{"formula": "Ca2MoO5", "sg": "C2", "case": "at 3 GPa", "xc": "HSE", "volume per atom [Å^3/atom]": 15}
{"formula": "Y4O4I3Br", "sg": "Cm", "xc": "MACE-MPA-0+D3(BJ) (machine-learned potential)", "volume per atom [Å^3/atom]": 23}
{"formula": "Ge2N2O", "sg": "Cmc21", "xc": "GGA-PBEsol", "volume per atom [Å^3/atom]": 14, "experimental value": "volume = 13.68 Å³/atom (diffraction)"}
{"formula": "B2AsP", "sg": "P-4m2", "xc": "GFN1-xTB (tight binding)", "volume per atom [Å^3/atom]": 13}
{"formula": "orthorhombic zirconium tantalum silicide ZrTaSi2", "sg": "Pmc21, no. 26", "xc": "PET-OMat-S (machine-learned potential)", "volume per atom [Å^3/atom]": 16}
{"formula": "rhombohedral Ga2TeS", "sg": "R3m, no. 160", "case": "at 4 GPa", "xc": "rev-vdW-DF2", "volume per atom [Å^3/atom]": 24}
{"formula": "ilmenite-type ZnSnO3", "sg": "R-3", "xc": "WC", "volume per atom [Å^3/atom]": 12}
{"formula": "rhombohedral La2AgAu intermetallic", "sg": "R3m, no. 160", "xc": "r²SCAN", "volume per atom [Å^3/atom]": 31}